CsGe (P-43n): theory against experiment

Volume. Calculations give 40.71 Å³/atom with r²SCAN. In the lab it is 39.77 Å³/atom (296 K, diffraction).

Density. Calculations give 4.19 g/cm³ with r²SCAN. Measurements give 4.28 g/cm³ (cubic).